Calculated properties

AgGaSeTe (space group #156), at the lattice parameters of AuGaSeTe by r2SCAN (remark: doubtful) -> electronic DOS in a window of about ±0.2 eV centered on the Fermi energy 0.053 states/eV per atom
InAlBi₂ (space group #166), -3% [0001] uniaxial strain by PBE -> electronic DOS in a window of about ±0.2 eV centered on the Fermi energy 0.625 states/eV per atom, mean Fermi velocity ⟨vF⟩ 8.203 10⁵ m/s
InPS₄ (space group #82), +1.5% [001] uniaxial strain by PBEsol -> atomic volume 23.8 Å³ per atom [experiment: unstrained InPS4 (I-4): volume 23.87 Å³/atom (diffraction)]
V₂TaNbO₈ (space group #12), -1.5% (100) biaxial strain by LDA -> net spin moment 0.28 μ_B/atom
TiSiCSn (space group #160) by rev-vdW-DF2 -> atomic volume 16.6 Å³ per atom
AlMoN₂ (space group #164) by r2SCAN -> electronic DOS in a window of about ±0.2 eV centered on the Fermi energy 0.271 states/eV per atom, mean Fermi velocity ⟨vF⟩ 6.749 10⁵ m/s
Ca₂CdZnO₄ (space group #123) by PBE (remark: doubtful: the gap is so narrow that the bands may be crossed or inverted) -> calculated energy band gap 0.02 eV
CdZn₆Se₂Te₅ (space group #160) by MACE-MPA-0 (machine-learned potential) -> bulk elastic modulus 45 GPa
Mn₂AuZn (space group #123), -2.25% [001] uniaxial strain by RPBE -> electronic DOS in a window of about ±0.4 eV centered on the Fermi energy 0.644 states/eV per atom, maximum local spin moment 3.869 Bohr magnetons
Cd8Se3Te5 (space group Pm), Pm order with 54% unlike pairs by r2SCAN -> atomic volume 32.8 Å³ per atom
Cu₂Tl₂SSe₃ (space group #5) by LDA (remark: doubtful) -> electronic DOS in a window of about ±0.2 eV centered on the Fermi energy 0.081 states/eV per atom
PdAg5Sn2 (space group Pmm2), +3% biaxial strain in the (100) plane by PBE -> longest Pd–X distance (X = first-shell neighbor) 3.125 Å, strain perpendicular to the (100) plane -2.590 %
ZrTa2C3 (space group P-3m1) by PBEsol -> atomic volume 11.5 Å³ per atom
HfZrNi₂Sn₂ (space group #160), +2% strain along the [0001] axis, no transverse cell relaxation by LDA -> mh* (harmonic average over directions) 0.578 mₑ, energy relative to the unstrained structure 5.198 meV/atom, uniaxial tensile stress (negative in compression) 4.777 GPa
Zr₄AlIn (space group #187) by PET-OMAD-S (machine-learned potential) -> single-crystal elastic constant C44 44.27 GPa, Poisson's ratio (Voigt–Reuss–Hill average) 0.300, polycrystalline longitudinal sound velocity 4.887 km/s, shear sound speed (polycrystalline) 2.611 km/s, Debye temperature from elastic constants 315.7 K
YSc₂AlN₄ (space group #139) by PBE -> mh* (harmonic average over directions) 0.381 mₑ
WSSe (space group P-6m2) by PBE+D3(BJ) -> density 8.782 g cm⁻³, mean distance to the closest neighbouring atom 2.472 Å, lattice parameter along the a axis 3.214 Å, unit cell dimension c 12.47 Å, W-site bond length averaged over the 6 nearest neighbours 2.472 Å
GaAlSb2 (space group Cm) by PET-OMat-S+D3(BJ) (machine-learned potential) -> atomic volume 29.0 Å³ per atom
HfV (space group #187) by PET-OMat-S (machine-learned potential) -> bulk elastic modulus 111 GPa
In₃GaO₆ (space group #146), -0.8% (0001) biaxial strain by PBE -> atomic volume 12.3 Å³ per atom
Cr₂O₃ (space group #167), -3% (0001) biaxial strain by CHGNet 0.3.0 (machine-learned potential) -> atomic volume 10.0 Å³ per atom [experiment: unstrained Cr2O3 (R-3c): volume 9.64 Å³/atom (diffraction)]
Sn₃SiO₈ (space group #12) by r2SCAN -> atomic volume 10.9 Å³ per atom
TiSi (space group #65), +1% (010) biaxial strain by PBE -> atomic volume 14.8 Å³ per atom
rock salt AlN by PET-OMat-S (machine-learned potential) -> VRH shear modulus G 187.5 GPa, modulus of elasticity (Hill average) 441.3 GPa, single-crystal elastic constant C11 378.7 GPa, single-crystal elastic constant C12 151.8 GPa, single-crystal elastic constant C44 262.6 GPa, Poisson's ratio (Voigt–Reuss–Hill average) 0.177 [experiment: AlN (P63mc): shear modulus 131 GPa (ceramic, average over several tests, plate impact tests), Young's modulus 340 GPa (98% AlN ceramic), Poisson's ratio 0.24 (ceramic)]
CoPd (space group #187) by PBEsol -> electronic DOS in a window of about ±0.2 eV centered on the Fermi energy 1.029 states/eV per atom, mean Fermi velocity ⟨vF⟩ 3.306 10⁵ m/s, spin polarisation near the Fermi level -73.71 %, maximum local spin moment 1.914 Bohr magnetons [experiment: CoPd (alloy, Fm-3m): ordered moment 2 μB (for Co, neutron diffuse scattering)]
Sr₂NCl (space group #166) by CHGNet 0.3.0+D3(BJ) (machine-learned potential) -> lowest zone-centre optic mode frequency (negative when imaginary) 72.76 cm⁻¹
BaSrZr2O6 (space group R3m) by revTPSS -> calculated lowest direct band-gap energy E_dir 3.338 eV
AgH₄GaO₄ (space group #10), P = 1 GPa by HSE06@PBE -> calculated energy band gap 2.67 eV
InB₂N₂Sb (space group #8), P = 9 GPa by mBJ (remark: doubtful: so small a gap may close between the k-points) -> calculated energy band gap 0.06 eV
t-Te by PBEsol -> lowest zone-centre optic mode frequency (negative when imaginary) 80.25 cm⁻¹
SiF₄, 2D sheet by PBE -> electron affinity 4.06 eV
D019 Ti₃Ga (space group #194) by LDA (remark: doubtful) -> electronic DOS in a window of about ±0.2 eV centered on the Fermi energy 0.735 states/eV per atom